Simulation summary

compound & space group & system & theory & remark & V/N [Å^3/atom] & measured \\
\hline
AlO3Sc & R3c & - & rigid-ion Morse (force field) & - & 10.0 & AlO3Sc (Pnma): volume 9.30 Å³/atom (diffraction) \\
tetragonal SrSnO3 & I4/mcm & +3% biaxial strain in the (100) plane & GGA-PBEsol & - & 13.7 & unstrained SrSnO3 (Pnma): volume 13.07 Å³/atom (diffraction) \\
trigonal Se & P3221 & - & r2SCAN+rVV10 & doubtful: it relaxed to a cell whose proportions differ from the given one's by over 8% & 26.8 & volume 27.10 Å³/atom (diffraction) \\
In4B2NSb5 & P3m1 & - & GGA-PBEsol & - & 23.2 & - \\
C5Ti8 & R-3m & - & GGA-PBE & - & 12.4 & - \\
Ba2ZrSnO6 & P4/mmm & P4/mmm order with 33% unlike pairs & GGA-PBEsol & - & 14.4 & - \\
CuO2Zn & P-4m2 & - & GGA-PBE & - & 12.0 & - \\
LaSi4Ti3 & Pm & - & MACE-MPA-0 (machine-learned potential) & - & 17.7 & - \\
MoRu2Si2Ti & Pmc21 & - & SevenNet-0 (machine-learned potential) & - & 14.3 & - \\
ReW3 & Immm & ε_[001] = +3%, uniaxial & MACE-MPA-0 (machine-learned potential) & - & 15.9 & - \\
CNNbZr & R3m & ε_[11-20] = +1%, uniaxial & PET-MAD-S 1.6 (machine-learned potential) & - & 11.9 & - \\
Mg2NbO6Sc & P4/mmm & - & PW91 & - & 12.9 & - \\
Bi2Na3 & C2/c & - & GGA-PBEsol & - & 29.8 & - \\
MnO4Sr2 & I4/mmm & ε_[110] = -1%, uniaxial & GGA-PBEsol & - & 12.5 & unstrained MnO4Sr2 (I4/mmm): volume 12.80 Å³/atom (diffraction) \\
Pb3ZrTi2O9 & Pmm2 & - & MACE-MPA-0 (machine-learned potential) & doubtful: it relaxed to a cell whose proportions differ from the given one's by over 8% & 14.8 & - \\
Cd3HgS2Se2 & Pmm2 & - & GGA-PBE & - & 28.1 & - \\